rock-salt YSe in Fm-3m
functional: PET-OMat-S (machine-learned potential)
average volume per atom: 24.0 Å³ per atom
experiment: volume 23.76 Å³/atom (diffraction)

Cs2AgYCl6 in Fm-3m
functional: PET-OMat-S (machine-learned potential)
average volume per atom: 31.9 Å³ per atom

PtS2 in P-3m1
functional: r2SCAN+rVV10
remark: doubtful: it relaxed to a cell whose proportions differ from the given one's by over 8%
average volume per atom: 18.7 Å³ per atom
experiment: volume 18.26 Å³/atom (diffraction)

Sr2SO5 in C2/m
functional: r²SCAN
average volume per atom: 15.4 Å³ per atom

AlBN2 in Pmm2
functional: rev-vdW-DF2
average volume per atom: 11.8 Å³ per atom

AlGaN2 in R3m
functional: MACE-MPA-0 (machine-learned potential)
average volume per atom: 11.2 Å³ per atom

Ti3VSi4 in Pmmm, +2.4% [100] uniaxial strain
functional: PBEsol
average volume per atom: 13.8 Å³ per atom

Zr2TiPdSi4 in Pm, -2.4% (001) biaxial strain
functional: PBE
average volume per atom: 16.5 Å³ per atom

SnGeS2 in Pmc21
functional: LDA
average volume per atom: 21.1 Å³ per atom

TiMo3Co8 in P-4m2
functional: MACE-MPA-0 (machine-learned potential)
average volume per atom: 12.2 Å³ per atom

Ag2In2Si in Cm, at p = 16 GPa
functional: PBEsol
average volume per atom: 16.7 Å³ per atom

FePtB2 in Imma
functional: PBEsol
average volume per atom: 9.2 Å³ per atom

Cu2InAl3 in Fmm2
functional: vdW-DF
average volume per atom: 17.2 Å³ per atom

RbAuSe in Cmcm, +1.6% (100) biaxial strain
functional: PET-OMat-S (machine-learned potential)
remark: doubtful: it relaxed to a cell whose proportions differ from the given one's by over 8%
average volume per atom: 36.9 Å³ per atom
experiment: unstrained RbAuSe (Cmcm): volume 31.76 Å³/atom (diffraction)

W2TiVO8 in Cmm2
functional: PET-OMAD-S (machine-learned potential)
average volume per atom: 10.5 Å³ per atom

Ag3Bi in P-6m2
functional: PET-OMAD-S (machine-learned potential)
average volume per atom: 20.4 Å³ per atom

Mg3Cd4HgSe8 in Pm
functional: LDA
average volume per atom: 26.5 Å³ per atom

SbNbC2 in P63mc
functional: PET-MAD-S 1.6 (machine-learned potential)
remark: doubtful: it relaxed to a cell whose proportions differ from the given one's by over 8%
average volume per atom: 18.3 Å³ per atom

B2 NiAl in Pm-3m
functional: LDA
average volume per atom: 11.4 Å³ per atom
experiment: volume 11.96 Å³/atom (diffraction)

W3Al in Immm, +1.2% uniaxial strain along [001]
functional: PET-OMAD-S (machine-learned potential)
average volume per atom: 15.4 Å³ per atom

K2BiNbO6 in P4/mmm, at 10 GPa
functional: PBEsol
average volume per atom: 12.8 Å³ per atom

SbAgSn2Al2 in P-6m2, at p = 1.5 GPa
functional: PBE
average volume per atom: 22.5 Å³ per atom

SnSi3O8 in Cmmm, Cmmm ordering
functional: rigid-ion Morse (force field)
average volume per atom: 9.2 Å³ per atom

bcc Fe
functional: optB88-vdW
average volume per atom: 11.2 Å³ per atom
experiment: volume 11.76 Å³/atom (298 K, diffraction)

Ga2AlBP4 in R3m
functional: PET-OMat-S (machine-learned potential)
average volume per atom: 18.5 Å³ per atom

Ga4TeSe2S in P3m1
functional: PET-MAD-S 1.6+D3(BJ) (machine-learned potential)
average volume per atom: 24.9 Å³ per atom

BeZnSTe in Cm, -1.6% (001) biaxial strain
functional: MACE-MPA-0 (machine-learned potential)
average volume per atom: 20.7 Å³ per atom

MgHgH3F in Amm2
functional: PBE+D3(BJ)
average volume per atom: 11.9 Å³ per atom

InAlN2 in Cm
functional: r²SCAN
average volume per atom: 12.8 Å³ per atom

1T-PtSe2 in P-3m1
functional: PBE+D3(BJ)
average volume per atom: 19.7 Å³ per atom
experiment: volume 20.18 Å³/atom (diffraction)

In2S3 in R-3m
functional: PET-MAD-S 1.6+D3(BJ) (machine-learned potential)
average volume per atom: 22.3 Å³ per atom
experiment: In2S3 (R-3c): volume 21.83 Å³/atom (diffraction)

hcp Li in P63/mmc
functional: PBE
average volume per atom: 20.1 Å³ per atom
experiment: volume 21.34 Å³/atom (78 K, diffraction)